{"formula": "AgCr5S8", "sg": "P2_1/m", "xc": "DFT-HSE06", "computed band-gap energy [eV]": 1.34}
{"formula": "D022-Ga3Ti", "sg": "I4/mmm", "xc": "DFT-r2SCAN", "computed band-gap energy [eV]": 0.00, "measured": "band gap 0 eV (tetragonal, a metal, no gap)"}
{"formula": "K8Na3Tl13", "sg": "R-3m", "xc": "DFT-HSE06", "computed band-gap energy [eV]": 0.00, "measured": "band gap 0 eV (metallic, no gap)"}
{"formula": "double perovskite EuO6RuSr2", "xc": "DFT-HSE06", "computed band-gap energy [eV]": 2.42}
{"formula": "CrVF5", "sg": "C2/c", "xc": "DFT-HSE06", "computed band-gap energy [eV]": 2.28}
{"formula": "Te4Ti", "sg": "P4/mcc", "xc": "DFT-HSE06", "computed band-gap energy [eV]": 0.00}
{"formula": "LiSbSe4Tl2", "sg": "I-4", "xc": "DFT-HSE06", "computed band-gap energy [eV]": 1.84}
{"formula": "Br6Li2NaTl3", "sg": "C2/m", "xc": "DFT-HSE06", "computed band-gap energy [eV]": 3.02}
{"formula": "C14H15FeNO2", "sg": "P2_1", "xc": "DFT-HSE06", "computed band-gap energy [eV]": 4.60}
{"formula": "C7H3NO4Zn", "sg": "Pna2_1", "xc": "DFT-HSE06", "computed band-gap energy [eV]": 4.64}
{"formula": "Ba3GaSn2O9", "sg": "P-3m1", "xc": "DFT-HSE06", "computed band-gap energy [eV]": 0.00}
{"formula": "KRb2S4U", "sg": "P2/m", "xc": "DFT-HSE06", "computed band-gap energy [eV]": 2.23}
{"formula": "RbAgNpSe3", "sg": "Cmcm", "xc": "DFT-HSE06", "computed band-gap energy [eV]": 1.65}
{"formula": "CuLaNi", "sg": "Pmma", "xc": "DFT-r2SCAN", "computed band-gap energy [eV]": 0.00}
{"formula": "Ni2Pt5Si", "sg": "Pbam", "xc": "DFT-HSE06", "computed band-gap energy [eV]": 0.00}
{"formula": "Br5FeKTl", "sg": "C2/c", "xc": "DFT-HSE06", "computed band-gap energy [eV]": 2.53}